Computed values

formula	space group	theory	bulk modulus B0 [GPa]	expt.
MgWN2	P21/m	r²SCAN	246	-
SbO2F	C2/c	r²SCAN	68	-
TaNS	Pmmn	r²SCAN	46	-
3R-MoS2	-	r2SCAN+D4	55	bulk modulus 49 GPa (3-layer polytype, powder, 300 K, synchrotron X-ray diffraction)
niobium manganese beryllium germanide (Nb6Mn6BeGe5)	P-62m	r2SCAN+rVV10	159	-
CuTi2O5	C2/c	r2SCAN+U	174	-
Pa-Mn-Ga compound PaMn2Ga2	I4/mmm	r²SCAN	99	-
potassium sodium molybdenum oxide (KNaMo2O6)	P4/mmm	r²SCAN	211	-
scandium zirconium sulfide (Sc7Zr2S11)	P-1	r²SCAN	92	-
magnesium aluminum hydride (MgAlH5)	P2_1/c	r²SCAN	46	-
Mn-Co-Be-Al compound Mn2Co3Be20Al5	I-4m2	r²SCAN	144	-
Ti-Ru-Al compound Ti2RuAl	P4/mmm	PBEsol	160	-
Fe-Os-Al compound Fe2OsAl	P4/nmm	r²SCAN	193	-
TeS2	C2	r2SCAN+rVV10	19	-
Hf2I3Br3	P-62m	r²SCAN	7	-
V2SiS4	Fd-3m	r²SCAN	98	-
titanium niobium nitride (Ti4NbN4)	I4/m	r²SCAN	264	-
Ca3MgFe4Sn12	P42/mmc	r²SCAN	55	-
CoGe2S4	C2	r²SCAN	35	-
Pd-Ti-Tl compound Pd2TiTl	Fm-3m	r²SCAN	151	-
barium osmium oxide (BaOsO3)	P6_3/mmc	PBEsol	143	-
Ce2Mn3CoB12	Pmm2	r²SCAN	214	-
BaAgCuSiSe4	I-4	r2SCAN+rVV10	53	-
Ca2Bi2(PO4)3Cl	P1	r2SCAN+rVV10	65	-